DFT results

crystal	space group	case	expt.	theory	remark	theoretical band gap [eV]
ZnAlSbSe	Pmn21	-	-	hybrid DFT (HSE06)	-	1.59
CuInCl4	I-4	-	-	hybrid DFT (HSE06)	-	2.78
CsLiZnS2	I-4m2	-	-	G0W0 with spin-orbit coupling	-	4.52
löllingite (iron diarsenide)	-	-	band gap = 0.2 eV (marcasite, single crystal, electrical resistivity)	hybrid DFT (HSE06)	-	1.31
Zn4Be3Si3O12S	P-43n	-	-	DFT (r2SCAN)	-	4.71
Gd2SnSe2I4	P-3m1	-	-	r²SCAN+rVV10	-	2.06
rocksaline MgMoN2	-	-	-	hybrid DFT (HSE06)	-	1.24
Cs2AuF	R-3m	-	-	hybrid DFT (HSE06)	-	2.90
AgAuCl2	Pccm	-	-	HSE06 with spin-orbit coupling	-	2.52
6H-lead iodide	-	-	PbI2 (P-3m1): band gap = 2.3 eV	hybrid DFT (HSE06)	-	2.94
rubidium perchlorate	Pnma	-	-	hybrid DFT (HSE06)	-	7.85
barium lutetium tantalate	Fm-3m	-	-	hybrid DFT (HSE06)	-	5.05
BaCuSbSe3	P21/m	-	-	hybrid DFT (HSE06)	-	1.32
CsBiSe2	R-3m	-	-	r²SCAN+rVV10	-	1.38
CaNi2B2N	I4/mmm	-	-	DFT (r2SCAN)	-	0.00
Li2Al3O4N	R-3m	-	-	hybrid DFT (HSE06)	-	6.52
LuAsO4	I41/amd	-	-	hybrid DFT (HSE06)	-	6.02
InGa2Se3	C2/c	-	-	hybrid DFT (HSE06)	-	1.61
TcRuAl2	Fm-3m	-	-	DFT (PBEsol)	-	0.00
α-titanium nitride iodide	Pmmn	-	-	hybrid DFT (HSE06)	-	0.59
PrMg2P2	P-3m1	-	-	DFT (r2SCAN)	4f levels left out	0.00
CsAsH2	Cmcm	-	-	G0W0 with spin-orbit coupling	-	3.27
K2VOF5	I4mm	-	-	hybrid DFT (HSE06)	-	4.90
Rb2MoO3(SeO3)	Pnma	-	-	DFT (r2SCAN)	-	3.46
Ag2ZnTeI2	P3m1	-	-	r²SCAN+rVV10	-	1.59
Ba3SeS2	P-3m1	-	-	hybrid DFT (HSE06)	-	2.95
ScCuCd	P-62m	-	-	DFT (PBEsol)	-	0.00
yttrium orthoaluminate	R-3c	-	-	G0W0 with spin-orbit coupling	-	7.72
Li4AlH3O2	R-3m	start: r²SCAN	-	GW (G₀W₀@r²SCAN)	-	6.23
Ac2CdSe4	Fd-3m	-	-	hybrid DFT (HSE06)	-	1.47
fluorite-type strontium chloride	Fm-3m	-	band gap = 7.5 eV (Cl K and L2)	hybrid DFT (HSE06)	-	6.59
NaAuSe	I4/mmm	-	-	hybrid DFT (HSE06)	-	2.06